DFT results

| formula | space group | case | theory | result | lab value |
|---|---|---|---|---|---|
| LiMgHfPd | F-43m | - | DFT (r2SCAN) | ΔE_f -0.3 eV atom⁻¹ | - |
| dipotassium hexaiodoplatinate (K2PtI6) | P2_1/c | - | r2SCAN+rVV10 | calculated band gap E_g 1.1 eV | K2PtI6 (P4/mnc): optical gap = 1.36 eV (powder) |
| TaVO2(PO4)2 | P4/n | no spin | DFT (r2SCAN) | calculated band gap E_g 2.2 eV | - |
| CaBiHgO3 | P-3m1 | - | r2SCAN+rVV10 | V/N 17 Å³ per atom | - |